Calculated properties

## Ta8Al [I4/mmm], +1% biaxial strain in the (001) plane, other dimensions held
DFT-PBEsol results
remark: without LO-TO splitting
highest optical phonon frequency at Γ: 285 cm⁻¹

## CoAl2 [Fm-3m]
DFT-HSE06 results
remark: without LO-TO splitting
highest optical phonon frequency at Γ: 334 cm⁻¹

## KLi2VO4 [I-42m]
DFT-PBEsol results
remark: without LO-TO splitting
highest optical phonon frequency at Γ: 819 cm⁻¹

## Hg3Cu [I4/mmm]
PET-MAD-S 1.6 (machine-learned potential) results
remark: without LO-TO splitting
highest optical phonon frequency at Γ: 102 cm⁻¹

## Al3P2Sb [I-4m2]
DFT-PBEsol results
remark: without LO-TO splitting
highest optical phonon frequency at Γ: 411 cm⁻¹

## Cd2Cl3Br [Pmm2]
HSE06+D3(BJ) results
remark: without LO-TO splitting
highest optical phonon frequency at Γ: 247 cm⁻¹

## L12 TaIr3 [Pm-3m], at 8 GPa
DFT-HSE06 results
remark: without LO-TO splitting
highest optical phonon frequency at Γ: 198 cm⁻¹

## half-Heusler HfIrSb [F-43m]
DFT-PBEsol results
remark: without LO-TO splitting
highest optical phonon frequency at Γ: 179 cm⁻¹

## NaCaLaBr6 [P3], -2.25% biaxial strain in the (11-20) plane, other dimensions held
DFT-r2SCAN results
remark: without LO-TO splitting
highest optical phonon frequency at Γ: 163 cm⁻¹

## AgCuIn2S4 [I-42m]
PET-OMat-S (machine-learned potential) results
remark: without LO-TO splitting
highest optical phonon frequency at Γ: 305 cm⁻¹

## ordered CaS0.5Te0.5 [P4/mmm]
PET-OMAD-S+D3(BJ) (machine-learned potential) results
remark: without LO-TO splitting
highest optical phonon frequency at Γ: 260 cm⁻¹

## YRh3Sn2 [P6mm]
PET-OMat-S (machine-learned potential) results
remark: without LO-TO splitting
highest optical phonon frequency at Γ: 234 cm⁻¹

## scheelite SrWO4 [I41/a], +1.5% uniaxial strain along [110], other dimensions held
DFT-r2SCAN results
remark: without LO-TO splitting
highest optical phonon frequency at Γ: 929 cm⁻¹
experimental value: unstrained SrWO4 (I41/a): highest zone-centre phonon 921 cm⁻¹ (room-temperature Raman scattering)

## TlSbF4 [C2], +2% biaxial strain in the (001) plane
DFT-PBEsol results
remark: without LO-TO splitting
highest optical phonon frequency at Γ: 483 cm⁻¹

## ZrRu2Sb [P4/mmm]
DFT-PBEsol results
remark: without LO-TO splitting
highest optical phonon frequency at Γ: 215 cm⁻¹

## Nb2GaC MAX phase, -1.5% biaxial strain in the (0001) plane
DFT-r2SCAN results
remark: without LO-TO splitting
highest optical phonon frequency at Γ: 647 cm⁻¹

## TiNbGe4 [F222]
DFT-PBEsol results
remark: without LO-TO splitting
highest optical phonon frequency at Γ: 290 cm⁻¹

## Cs2AgCl [Cmcm]
DFT-PBEsol results
remark: without LO-TO splitting
highest optical phonon frequency at Γ: 136 cm⁻¹

## AgTaWMo [Pmmm]
DFT-HSE06 results
remark: without LO-TO splitting
highest optical phonon frequency at Γ: 252 cm⁻¹

## LaInGaSn [Pmmm]
DFT-PBEsol results
remark: without LO-TO splitting
highest optical phonon frequency at Γ: 159 cm⁻¹

## GaAuBi2 [R3m]
optB88-vdW results
remark: without LO-TO splitting
highest optical phonon frequency at Γ: 182 cm⁻¹

## SnC [P3m1]
DFT-r2SCAN results
remark: without LO-TO splitting
highest optical phonon frequency at Γ: 665 cm⁻¹

## Zr2NbIn [P4/mmm]
MACE-MPA-0 (machine-learned potential) results
remark: without LO-TO splitting
highest optical phonon frequency at Γ: 164 cm⁻¹

## Nb2MoCo [P4/mmm], +3.6% uniaxial strain along [001], other dimensions held
SevenNet-l3i5 (machine-learned potential) results
remark: without LO-TO splitting
highest optical phonon frequency at Γ: 199 cm⁻¹

## SnSe [P63mc]
DFT (LDA) results
remark: without LO-TO splitting
highest optical phonon frequency at Γ: 209 cm⁻¹

## LiInTe2 [P-3m1]
MACE-MPA-0 (machine-learned potential) results
remark: without LO-TO splitting
highest optical phonon frequency at Γ: 184 cm⁻¹

## WPtAg [P4/nmm]
DFT-HSE06 results
remark: without LO-TO splitting
highest optical phonon frequency at Γ: 225 cm⁻¹

## SrSiNb2O8 [C2/m]
DFT-HSE06 results
remark: without LO-TO splitting
highest optical phonon frequency at Γ: 976 cm⁻¹

## Pd3Sn [Pmmn]
DFT-PBEsol results
remark: without LO-TO splitting
highest optical phonon frequency at Γ: 211 cm⁻¹

## BaFeRhP2 [I-4m2], +0.5% uniaxial strain along [001]
DFT-r2SCAN results
remark: without LO-TO splitting
highest optical phonon frequency at Γ: 400 cm⁻¹

## Zr4CN3 [R-3m], at 9 GPa
DFT-r2SCAN results
remark: without LO-TO splitting
highest optical phonon frequency at Γ: 621 cm⁻¹

## TaPd5 [Cmmm], +2.4% biaxial strain in the (010) plane, other dimensions held
DFT-HSE06 results
remark: without LO-TO splitting
highest optical phonon frequency at Γ: 198 cm⁻¹